formula & symmetry & system & theory & remark & result & lab value \\
\hline
indium gallium aluminum oxide InGa$_2$AlO$_6$ & C2/c, no. 15 & interstitial lithium atom & the study of a defect (r²SCAN, against HSE06's band edges) & - & energy of formation of the defect with the Fermi energy at the gap centre, in the growth limit that favours it 0.32 eV; interstitial formation energy at mid-gap (elemental reference) -2.16 eV & - \\
calcium yttrium zinc sulfide CaY$_{16}$Zn$_7$S$_{32}$ & P-43m, no. 215 & (111) surface & r²SCAN & - & surface formation energy 0.72 J/m^2 & - \\
CrB-type strontium monosilicide & - & (010) surface & RPBE & - & nitrogen adsorption energy calculated with the RPBE functional -0.41 eV & - \\
zirconium titanium arsenide ZrTiAs$_2$ & P6$_3$mc, no. 186 & (10-11) surface & r²SCAN & - & surface formation energy 1.30 J/m^2 & - \\
Y2GaSn & Amm2 & - & r²SCAN+rVV10 & - & ΔE$_f$ -0.85 eV/atom & - \\
bismuth indium oxide BiInO$_4$ & Cmmm, no. 65 & - & HSE06 with spin-orbit coupling where it matters, over all directions & - & effective mass of electrons 0.16 m_0 & - \\
magnesium zinc selenide MgZnSe$_2$ & P-4m2, no. 115 & germanium-on-selenium substitution & the study of a defect (r²SCAN+rVV10, against HSE06's band edges) & - & energy of formation of the defect with the Fermi energy at the gap centre, in the growth limit that favours it 2.82 eV & - \\
palladium indium selenide Pd$_{17}$In$_4$Se$_4$ & I4/m, no. 87 & (110) surface & r²SCAN & - & surface formation energy 0.75 J/m^2 & - \\
Ba$_2$Bi$_3$ intermetallic & Immm, no. 71 & - & r²SCAN & - & modulus of rigidity (G) 17 GPa; modulus of elasticity in tension 44 GPa & - \\
beta-ZrSi & Cmcm & (010) surface & r²SCAN & - & work function φ 4.50 eV & - \\
V4Ni2P3 & Amm2 & - & r²SCAN & - & density 6.39 g/cm^3; decomposition energy (negative if stable) 12 meV per atom; E$_{coh}$ 5.07 eV/atom; density of states at the Fermi level 0.45 per eV per atom & - \\
indium sulfide In$_2$S$_5$ & C2/m, no. 12 & (20-3) surface & r²SCAN+rVV10 & perhaps lowered by a distortion & surface formation energy 0.27 J/m^2 & - \\
rorisite (calcium chloride fluoride) & P4/nmm, no. 129 & - & r²SCAN+rVV10 & - & mean atomic volume 16.8 Å^3/atom & volume 17.23 Å³/atom (diffraction) \\
Na2AuSb & Cmcm & - & r²SCAN+rVV10 & - & incompressibility 30 GPa & - \\
yttrium cobalt germanide YCoGe & P4/nmm, no. 129 & NSP calculation & r²SCAN & - & density 6.78 g/cm^3; E$_{coh}$ 4.85 eV/atom; density of states at the Fermi level 0.712 per eV per atom & - \\
L12 SnPd$_3$ & Pm-3m, no. 221 & (211) surface & LDA & - & work function φ 4.89 eV & - \\
FeTi2O2(PO4)2 & P21/c & - & r²SCAN+U & - & mean atomic volume 11.7 Å^3/atom & - \\
sodium calcium lutetium fluoride NaCaLuF$_6$ & P3, no. 143 & (10-11) surface & r²SCAN & - & surface formation energy 0.74 J/m^2 & - \\
defect chalcopyrite ZnGa2S4 & I-4 & neutral S vacancy, S-rich & r²SCAN & - & ΔE$_f$ 2.89 eV & - \\
orthorhombic nickel(II) arsenate & - & (001) surface, on: anion & r²SCAN+U & - & ΔE_H* (anion site) -0.47 eV & - \\
bismuth gallium iridium oxide Bi$_8$GaIr$_7$O$_{32}$ & P1, no. 1 & - & r²SCANh & the magnetic order is undecided & highest magnetic moment on any atom 0.77 μ_B; saturation magnetization 0.04 T & - \\
Sm2CuS & Cmcm & - & r²SCAN & - & incompressibility 79 GPa & - \\
La$_8$Hf$_{15}$NbIr$_{16}$ intermetallic & P-4m2, no. 115 & - & r²SCAN & - & incompressibility 139 GPa & - \\
Y$_4$Zn$_3$In intermetallic & Im-3m, no. 229 & - & r²SCAN & - & specific surface energy of the easiest face in its most favourable termination 1.06 J/m^2 & - \\